Computed values

Sr2TiNbO6 in P4/mmm, under uniaxial strain of +1.6% in the [001] direction by MACE-MPA-0 (machine-learned potential) => energy relative to the unstrained cell 2.632 meV/atom, uniaxial stress, positive in tension 3.958 GPa
TiSnS4, 2D form, strained +1.5% along both in-plane axes by MACE-MPA-0 (machine-learned potential) => lowest optical phonon at the zone centre (negative if imaginary) -141.0 cm⁻¹
brookite TiO2 in Pbca by vdW-DF-C09 => electron effective mass 1.70 m_e [experimental value: TiO2 (anatase, I41/amd): electron mass 1 m_e (single crystal)]
WMo3S8 in Pmm2, +2% biaxial strain in the (010) plane, other dimensions held by rev-vdW-DF2 => energy relative to the unstrained cell 12.04 meV/atom, mean in-plane stress, positive in tension 5.195 GPa
Ga3AlP4 in Pmm2, under uniaxial strain of -1% in the [001] direction by PBE+D3(BJ) => electron effective mass 0.31 m_e
alpha-LiFeO2-type LiInO2, under uniaxial strain of -2% in the [001] direction by PBEsol => mean transverse strain 0.443 %
Ti2NbVO8 in Pmmm by SevenNet-0 (machine-learned potential) => volume 11.1 Å³/atom
CuO in P4/nmm by WC (remark: doubtful: it includes the strain energy of another functional's geometry) => formation energy -0.40 eV/atom [experimental value: CuO (tenorite, C2/c): formation enthalpy -165.3 kJ/mol, or -0.8566 eV/atom (298 K)]
VTaNb2N4 in R-3m by MACE-MPA-0 (machine-learned potential) => bulk modulus 279 GPa
In2AlAsSb2 in Pm, -0.5% (010) biaxial strain by PBE => longest distance from Al to its first shell of neighbours 2.716 Å, strain normal to the (010) plane 0.328 %
Rb4TiPtBr12 in P-3m1 by PBE => electron effective mass 0.98 m_e
AgO in P42/mmc, +0.8% (001) biaxial strain by PBE (remark: without LO-TO splitting) => highest zone-center phonon 441 cm-1
Y2Al5BN8 in P3m1 by PBE => formation energy -1.07 eV/atom
Ta2TiVC4 in P2/m, biaxially strained by +3% in the (001) plane, cell otherwise fixed by PBEsol => density of states within about 0.2 eV of the Fermi level 0.431 states/eV per atom, energy relative to the unstrained cell 39.64 meV/atom, mean in-plane stress, positive in tension 19.81 GPa
GeSe, 2D form, strained +3% along both in-plane axes by PET-OMat-S (machine-learned potential) (remark: doubtful: it relaxed to a cell whose proportions differ from the given one's by over 8%) => lowest optical phonon at the zone centre (negative if imaginary) 69.52 cm⁻¹
Al2PAs in P3m1 by MS2 (remark: doubtful: it includes the strain energy of another functional's geometry) => formation energy -0.67 eV/atom
CdHgSTe in P3m1, under uniaxial strain of +1% in the [0001] direction by Stillinger-Weber (force field) (remark: without LO-TO splitting) => highest zone-center phonon 328 cm-1
B20 NiSi in P213, -0.8% biaxial strain in the (001) plane by PBE => volume 11.5 Å³/atom [experimental value: unstrained NiSi (Pnma): volume 12.09 Å³/atom (diffraction)]
GaAl2P2As in Imm2, applied [001]–[100] shear of +4.5% by PBEsol => mean distance to the nearest neighbour 2.368 Å, shortest distance from P to its first shell of neighbours 2.357 Å, longest distance from P to its first shell of neighbours 2.398 Å
RuMoN2 in P3m1 by PBE => volume 12.0 Å³/atom
CuGaS2 in Pmn21 by LDA => volume 15.3 Å³/atom [experimental value: CuGaS2 (I-42d): volume 18.72 Å³/atom (diffraction)]
HfTe2, 2D form by LDA (VWN) => density of states within about 0.2 eV of the Fermi level 0.259 states/eV per atom
zinc-blende SnC in F-43m by PET-OMat-S (machine-learned potential) => shear modulus (Hill average) 87.62 GPa, Young's modulus (Hill average) 211.0 GPa, elastic constant C11 198.3 GPa, elastic constant C12 79.01 GPa, elastic constant C44 113.4 GPa, Poisson's ratio (Hill average) 0.204
Ga5P2As3 in Imm2, under uniaxial strain of +2% in the [010] direction by PBEsol => energy relative to the unstrained cell 3.083 meV/atom, uniaxial stress, positive in tension 2.348 GPa
Sr3Hf2SnO9 in P4/mmm, applied [110]–[001] shear of +5.4% by RPBE => electron effective mass 0.42 m_e
Sr3ZrTi2O9 in P4/mmm by MACE-MPA-0 (machine-learned potential) (remark: without LO-TO splitting) => highest zone-center phonon 801 cm-1
tetragonal CsAuI3 in I4/mmm, +2.4% biaxial strain in the (100) plane by PBE => lattice constant c 12.81 Å, density 5.106 g/cm³, mean distance to the nearest neighbour 2.975 Å, shortest distance from I to its first shell of neighbours 2.620 Å, longest distance from I to its first shell of neighbours 2.696 Å, strain normal to the (100) plane -1.696 % [experimental value: unstrained CsAuI3 (tetragonal distorted perovskite, I4/mmm): a = 8.285, c = 12.085 Å (single crystal, 298 K, single-crystal X-ray diffraction)]
Ni3Si in Pm-3m, +1.2% biaxial strain in the (111) plane by PET-OMat-S (machine-learned potential) => volume 10.9 Å³/atom
Al3AsSb2 in P3m1, -2% (10-10) biaxial strain by PET-OMAD-S (machine-learned potential) => volume 26.3 Å³/atom
W2S3Se, 2D form, uniaxial strain of +1.5% parallel to the shortest primitive vector, no Poisson relaxation by PBEsol (remark: doubtful) => electron affinity 3.63 eV
beta-InSe in P63/mmc, at 1 GPa by PBE+D3(BJ) => lowest optical phonon at the zone centre (negative if imaginary) 21.04 cm⁻¹
W3MoS8 in P-6m2 by PBE => theoretical smallest direct gap 1.497 eV [experimental value: Mo0.25W0.75S2 (alloy, P63/mmc): band gap 2.27 eV (1 layer, 300 K, scanning tunnelling spectroscopy)]